Task: estimate the r²SCAN result for In$_2$ScSiS$_2$ (C2/c, No. 15) (at a pressure of 4 GPa).
Answer: density of states within about 0.4 eV of the Fermi energy 0.266 states/eV per atom

Q: What does MACE-MPA-0 (machine-learned potential) give for Cr$_2$Sr$_3$O$_8$ (R$\bar{3}$m, No. 166)?
A: The atomic volume is 14.5 A^3/atom.
When it is measured, the volume is 13.89 Å³/atom (diffraction).

Q: What does r²SCAN give for CuAlSeTe (R3m)?
A: The density of states within about 0.2 eV of the Fermi energy is 0.184 states/eV per atom and the mean magnitude of the group velocity on the Fermi surface is 3.266 10⁵ m/s.

Task: estimate the HSEsol result for AuCl3 (P21/c) (-0.5% uniaxial strain along [100]).
Answer: calculated direct band gap 2.634 eV

Q: What does r²SCAN give for InAgSb (R3m, No. 160)?
A: The unit-cell edge length a is 3.479 Å, the length of lattice vector c is 20.54 Å, the mass per unit volume is 7.973 g/cm3 and the mean nearest-neighbour (NN) spacing is 2.922 Å.

Task: estimate the r²SCAN result for W$_2$TiCr$_2$N$_5$ (P3m1, No. 156) (+1% biaxial strain parallel to (0001)).
Answer: magnetic moment per atom 0.26 μB per atom

Task: estimate the WC result for AlPt$_2$Pd$_2$ (I4/mmm, No. 139) (cell parameters taken from Pd$_2$Au$_2$Al).
Answer: density of states within about 0.2 eV of the Fermi energy 1.123 states/eV per atom

Q: What does LDA+U give for C4Cl3CoO4Ge (R3)?
A: The electron effective mass is 3.55 mₑ.

Task: estimate the r2SCAN+D3(BJ) result for Zn$_4$CuAg (C2/m, No. 12) (-4.5% (100) biaxial strain, out-of-plane dimension fixed).
Answer: density of states within about 0.2 eV of the Fermi energy 0.185 states/eV per atom and average of the two in-plane principal stresses (tension taken as positive) -15.19 GPa

Task: estimate the r²SCAN result for RuScHf (Pmmm, No. 47) (ε = +1.5% along [010], all other strain components zero).
Answer: calculated VBM–CBM gap 0.00 eV

Task: estimate the AM05 result for Ga$_4$Ni$_2$CoCa (R$\bar{3}$m, No. 166) (+0.75% biaxial strain parallel to (10$\bar{1}$0)).
Answer: density of states within about 0.2 eV of the Fermi energy 0.535 states/eV per atom

Task: estimate the HSE06 result for Gd$_4$Rb$_3$CsTe$_8$ (R$\bar{3}$m, No. 166).
Answer: electron effective mass 0.47 mₑ